DFT results

Q: What does DFT (r2SCAN) give for the (211) surface of PtCu (Pm-3m)?
A: The work function is 5.25 eV.

Task: estimate the HSE (33% exact exchange) defect energies in mass action result for GaP, doped with 10^17 cm⁻³ Be, grown at 850 °C with anion share 0.3.
Answer: log10 of the holes per cm³ 16.98, log10 of the solubility per cm³ 19.26 and supersaturation -0.882 eV

Q: What does DFT (r2SCAN) give for BiLa3O4I4 (P4mm, tetragonal)?
A: The net moment is 0.00 μB per atom.

When BP (F-43m) is measured, the smallest direct gap is 4.25 eV (film, photo- and electroreflectance).
Q: What does hybrid DFT (HSE06) give for BP (P3m1)?
A: The theoretical least direct gap is 3.74 eV.

Task: estimate the r2SCAN+rVV10 result for the (0001) surface of TlScS2 (P-3m1) (another cut) (remark: may be polar).
Answer: surface energy 0.85 J/m²

Task: estimate the DFT (r2SCAN) result for Mg(BF4)2 (R-3).
Answer: energy of formation -3.28 eV per atom

Task: estimate the DFT (r2SCAN) result for the Ru3ScC (100) surface (Pm-3m, cubic).
Answer: surface energy 2.49 J/m²

Task: estimate the DFT (r2SCAN) result for the (113) surface of Mg2Ga (I4/mmm).
Answer: work function 3.78 eV

Measurements on ZnS (F-43m) find a band gap of 3.6 eV (β, 0 K).
Q: What does G0W0@r2SCAN give for zinc-blende ZnS (F-43m, cubic) (start: r²SCAN)?
A: The least direct gap by G0W0 from r2SCAN is 3.73 eV and the excess of the least direct gap over the band gap by G0W0 from r2SCAN is 0.00 eV.

Task: estimate the DFT (PBE) result for the GaScCa (001) surface (I4/mmm, tetragonal).
Answer: work function 1.97 eV

Q: What does r2SCAN+rVV10 give for the LuTlTe2 (0001) surface (P-3m1, trigonal) (another cut) (remark: may be polar)?
A: The surface energy is 0.63 J/m².

Q: What does a hybrid's calculation of manganese's light (HSE06 ΔSCF on r2SCAN+U's structure, scaled to measurement) give for phenakite-type lithium zinc vanadate?
A: The energy of Mn²⁺'s emission is 2.20 eV.

Task: estimate the DFT (r2SCAN) result for NaYO2 (sodium yttrium oxide) (C2/m, monoclinic).
Answer: net moment 0.00 μB per atom

Task: estimate the DFT code (PBE, 216 sites) and PyCCE result for VV⁰ in 3C-SiC (2% ¹³C, 0.5% ²⁹Si) with Sn at a back site.
Answer: contact coupling a of ¹³C at C1 78.3 MHz, nuclear memories per centre 0.311 and Ramsey time T2* 2.05 µs

Task: estimate the PBE0 result for orthorhombic perovskite scandium orthoaluminate.
Answer: net moment 0.00 μB per atom

Task: estimate the VASP (PBEsol with hybrid band edges) result for GaAs:C ([C] = 10^18 cm⁻³, growth temperature 1000 °C, anion share 0.25).
Answer: log10 of the holes per cm³ 17.96, acceptor level 0.0205 eV, log10 of the solubility per cm³ 15.70 and supersaturation 0.716 eV

Task: estimate the PBE phonon scattering with HSE06-matched bands in an energy-diffusion equation result for a 0.5-micrometre layer of AlGaAs2 containing 1 × 10¹⁵ dopant atoms per cubic centimetre.
Answer: electrons' drift velocity at breakdown 0.541 10⁷ cm/s

Q: What does DFT (r2SCAN) give for the La2ON (10-17) surface (R-3m, rhombohedral)?
A: The work function is 2.06 eV.

Task: estimate the r2SCAN+rVV10 result for AuSrN (C2/m, monoclinic).
Answer: density 7.73 g/cm³, energy above competing phases 158 meV/atom, cohesive energy 4.08 eV/atom and states at Fermi level 0.25 per eV per atom

Q: What does DFT (r2SCAN) give for a (111) slab of SrB4O7 (strontium tetraborate) (Pmn21, orthorhombic)?
A: The surface energy is 1.18 J/m².

Task: estimate the DFT (r2SCAN) result for a (321) slab of Pa (protactinium metal) (I4/mmm, tetragonal).
Answer: work function 3.34 eV

Task: estimate the DFT (r2SCAN) result for ordered Hf0.5Zr0.5O (P-6, hexagonal).
Answer: density 9.87 g/cm³, energy above competing phases 29 meV/atom, cohesive energy 7.29 eV/atom and states at Fermi level 0.02 per eV per atom

Q: What does DFT (r2SCAN) give for the (10-11) surface of AcCuSi (P-6m2)?
A: The surface energy is 1.01 J/m².

Task: estimate the DFT (r2SCAN) result for Si: the Si(001) surface with 1 P and 1 H added, and 3 Si removed, structure 68e887.
Answer: energy from the start -0.76 eV